Calculations on Ga8As7P in P3m1 (-2.4% biaxial strain in the (0001) plane) with DFT-PBEsol yield a mean atomic volume of 21 Å^3/atom.

With DFT (LDA), we obtain for CrNbS2Se2 in P3m1 (keeping the CrVS2Se2 lattice) (remark: doubtful) a calculated bandgap of 0.0 eV.

With optB86b-vdW, we obtain for ScAgSn in P-62m (remark: doubtful: it includes the strain energy of another functional's geometry) a formation energy of -0.5 eV per atom.

Calculations on CdAlTlTe4 in I-4 with WC (remark: doubtful: it includes the strain energy of another functional's geometry) yield a formation energy of -0.3 eV per atom.

Calculations on LaIn2N3 in P-3m1 (keeping the LaSc2N3 lattice) with hybrid DFT (HSE06) yield a calculated minimum direct energy gap of 1.451 eV.

Measurements on AgInTe2 (I-42d) at ambient pressure find a volume of 33.02 Å³/atom (diffraction). With DFT-PBE, we obtain for AgInTe2 in P-4m2 (pressurized to 1 GPa) a mean atomic volume of 34 Å^3/atom.

Calculations on Be3CS in P3m1 ((0001)-plane biaxial strain: -1.2%) with PBE+D3(BJ) yield a ΔE vs. the undeformed cell of 3.622 meV/atom and a mean biaxial stress (tension positive) of -4.806 GPa.

Calculations on smithsonite (ZnCO3) ((0001)-plane biaxial strain: +0.5%) with WC yield an electron effective mass m* of 0.70 m_e.

Calculations on CdZnS2 in P6_3mc ((10-10)-plane biaxial strain: +1%) with PBE0@PBE yield a calculated bandgap of 3.1 eV.

Experiment gives unstrained LuGa3 (Pm-3m) a band gap of 0 eV (a metal, no gap). Calculations on LuGa3 in Pm-3m (+3% uniaxial strain along [111]) with WC yield a calculated bandgap of 0.0 eV.

Experimentally, unstrained SrTiO3 (perovskite, I4/mcm) has a band gap of 3.26 eV (single crystal, 3 K, optical absorption). With DFT (LDA), we obtain for tetragonal SrTiO3 in I4/mcm ((001)-plane biaxial strain: -2%) a calculated minimum direct energy gap of 2.122 eV.

Calculations on MoAl5 in P6_322 with DFT (LDA) (remark: doubtful: it includes the strain energy of another functional's geometry) yield a formation energy of -0.2 eV per atom.

Calculations on Zn8S5Se3 in P3m1 ((0001)-plane biaxial strain: +1%) with PET-MAD-S 1.6 (machine-learned potential) yield a ΔE vs. the undeformed cell of 1.803 meV/atom and a mean biaxial stress (tension positive) of 1.378 GPa.

Calculations on MgSnN2 in P3m1 ((11-20)-plane biaxial strain: -1.6%) with DFT-PBE yield a ΔE vs. the undeformed cell of 4.991 meV/atom and a mean biaxial stress (tension positive) of -3.356 GPa.

With DFT-PBE, we obtain for ScPd5 in F-43m a ρ of 9.531 g/cm³, an average nearest-neighbor distance ⟨d_NN⟩ of 2.756 Å, a cell length a of 7.381 Å and a mean bond length between the Sc site and its 16 nearest neighbours of 3.095 Å.

Calculations on Lu2YSc3O9 in P3m1 (+3% biaxial strain in the (0001) plane) with DFT-PBEsol yield a hole effective mass (harmonic mean over directions) of 0.959 m_e, a ΔE vs. the undeformed cell of 17.96 meV/atom and a mean biaxial stress (tension positive) of 7.961 GPa.